Computed values

hexagonal AlSc3C2OF2 in No. 186 / r²SCAN / cell volume per atom: 12.0 A^3/atom
monoclinic ZnCdMgO3 in No. 8 / r²SCAN / cell volume per atom: 10.7 A^3/atom
rhombohedral Al3Zn5Cu2Ni8Ta2 in No. 160 / PBEsol / cell volume per atom: 12.3 A^3/atom
orthorhombic Ge5OSe4 in No. 62 / r2SCAN+rVV10 / cell volume per atom: 22.4 A^3/atom
hexagonal nickel monophosphide (NiP) in No. 194 / r2SCAN+rVV10 / cell volume per atom: 12.2 A^3/atom [experimental value: NiP (Pbca): volume = 12.72 Å³/atom (diffraction)]
tetragonal vanadium beryllide (VBe12) in No. 139 / r²SCAN / cell volume per atom: 8.3 A^3/atom
tetragonal Ti2AsF in No. 99 / r2SCAN+rVV10 / cell volume per atom: 16.3 A^3/atom
HgCd2BeTe4 in P21 / r2SCAN+rVV10 / cell volume per atom: 31.0 A^3/atom